formula, space group, observed, method, result
1T-Sc2CCl2, P-3m1, -, HSE06, theoretical minimum direct band gap 2.01 eV
spinel CdSc2Se4, -, -, HSE06+D3, theoretical minimum direct band gap 1.31 eV; density 5.01 g/cm3; energy relative to competing phases 0 meV atom⁻¹
Zn4B6O13, I-43m, band gap = 5.8 eV, r²SCAN, theoretical minimum direct band gap 4.26 eV
orthorhombic CeRhAs, Pnma, -, HSE06, theoretical minimum direct band gap 0.61 eV
orthorhombic zirconium nitride fluoride, Pmmn, -, r²SCAN, theoretical minimum direct band gap 2.41 eV
NaGe3P3, Pmc21, -, HSE06, theoretical minimum direct band gap 2.07 eV
scheelite-type lead tungstate, -, "optical gap = 3.8 eV (Urbach fit of room-temperature absorption edge), density = 8.411 g/cm³ (stolzite (scheelite type), 298 K, X-ray density, X-ray diffraction)", HSE06+D3, theoretical minimum direct band gap 4.54 eV; density 8.56 g/cm3; energy relative to competing phases -77 meV atom⁻¹
CuAlTe2, Pmc21, CuAlTe2 (I-42d): band gap = 2.06 eV, HSE06, theoretical minimum direct band gap 1.71 eV
tetragonal ReAlSi, P4/nmm, -, r²SCAN, theoretical minimum direct band gap 1.31 eV
cubic lithium hexahydridoplatinate(IV), Fm-3m, -, HSE06, theoretical minimum direct band gap 5.64 eV
Rb2AgSbCl6, R-3, -, HSE06, theoretical minimum direct band gap 3.32 eV
monoclinic barium azide, P21/m, -, HSE06, theoretical minimum direct band gap 5.09 eV
monoclinic Li2SnS3, Cc, "Li2SnS3 (monoclinic, C2/c): band gap = 2.38 eV", r²SCAN+rVV10, theoretical minimum direct band gap 2.45 eV
orthorhombic Ra2ZnAs2, Ibam, -, HSE06, theoretical minimum direct band gap 1.41 eV
rhombohedral GeNF, R-3m, -, HSE06, theoretical minimum direct band gap 4.98 eV
triclinic YBi3(AsO4)4, P1, -, r²SCAN, theoretical minimum direct band gap 4.37 eV
GeSe, P63mc, "GeSe (Pnma): smallest direct gap = 1.15 eV (single crystal, room-temperature absorption)", HSE06, theoretical minimum direct band gap 2.33 eV
rhombohedral NbTcO6, R3, -, HSE06, theoretical minimum direct band gap 2.75 eV
magnesium scandium sulfide thiospinel, -, "band gap = 3.0 eV (powder, 300 K, optical)", HSE06, theoretical minimum direct band gap 2.61 eV
CsPaO3, P63/mmc, -, r²SCAN+rVV10, theoretical minimum direct band gap 3.39 eV
rhombohedral KLaSe2, R-3m, -, HSE06, theoretical minimum direct band gap 3.45 eV
SD-Li2PO2N, -, -, r²SCAN, theoretical minimum direct band gap 6.57 eV
PbScF7, Imma, -, HSE06, theoretical minimum direct band gap 5.83 eV
orthorhombic ordered Mg0.5Zn0.5F2, Cmmm, -, r²SCAN, theoretical minimum direct band gap 5.81 eV